{"compound": "MgCd5As4", "space_group": "I41/a", "method": "r2SCAN+rVV10", "energy of formation [eV per atom]": -0.26}
{"compound": "Pb3GeTe3S", "space_group": "R3m", "system": "temperature: 300", "method": "r2SCAN+rVV10", "lattice thermal conductivity along c at 300 K by the Boltzmann equation in r2SCAN [W/(m K)]": 1.26}
{"compound": "BeRh2O4", "space_group": "Fd-3m", "method": "r2SCAN", "net moment [μB per atom]": 0.00}
{"compound": "Ba3LaZr2Ti2N8", "space_group": "Pm", "method": "r2SCAN+rVV10", "contrast of the reflectance between polarisations at 1550 nm [points]": 52}
{"compound": "ordered Hf0.5Ti0.5O2", "space_group": "Cmmm", "experimental value": "HfTiO4 (orthorhombic alpha-PbO2 type, disordered, Pbcn): formation enthalpy = -2034 kJ/mol (powder, 298 K, oxide-melt solution calorimetry with tabulated oxide enthalpies)", "method": "r2SCAN+U", "energy of formation [eV per atom]": -3.55}
{"compound": "beryllium phosphorus nitride", "space_group": "I-42d", "method": "r2SCAN", "shear modulus [GPa]": 185, "Young's modulus [GPa]": 448}
{"compound": "(10-11)-oriented Hf3BeB5 surface", "space_group": "P-62m", "method": "PBEsol", "work function [eV]": 3.70}
{"compound": "Tm11S15", "space_group": "C2/m", "method": "r2SCAN", "remark": "4f levels left out", "theoretical band gap [eV]": 0.00}
{"compound": "Lu2CdS4", "space_group": "Fd-3m", "method": "an independent-particle absorption spectrum (r2SCAN+rVV10, shifted to HSE06's gap)", "theoretical height of the onset of absorption above the band gap [eV]": 0.32, "birefringence at 589 nm": 0.000, "refractive index at 589 nm": 2.52}
{"compound": "magnesium dimolybdate", "space_group": "P2_1/c", "method": "r2SCAN+U", "bulk modulus [GPa]": 33}
{"compound": "ordered Sn0.25Ge0.75O2", "space_group": "Cmmm", "system": "temperature: 300", "method": "Boltzmann equation in PET-MAD, on a structure that the potential relaxed and DFT didn't", "share of the lattice thermal conductivity that is tunnelling between modes at 300 K by the Boltzmann equation in a learned potential [%]": 1.56, "share of the heat-carrying phonons' scattering that is by four-phonon collisions at 300 K by the Boltzmann equation in a learned potential [%]": 3.3, "free path beyond which half of the heat is carried at 300 K by the Boltzmann equation in a learned potential [nm]": 55.2, "lattice thermal conductivity along a at 300 K by the Boltzmann equation in a learned potential [W/(m K)]": 22.30, "lattice thermal conductivity along b at 300 K by the Boltzmann equation in a learned potential [W/(m K)]": 25.50, "lattice thermal conductivity along c at 300 K by the Boltzmann equation in a learned potential [W/(m K)]": 35.31}
{"compound": "ScTiNi2", "space_group": "P4/mmm", "method": "phonons alone in r2SCAN, at 300 K", "mean free path of electrons at 300 K in r2SCAN [nm]": 2.5}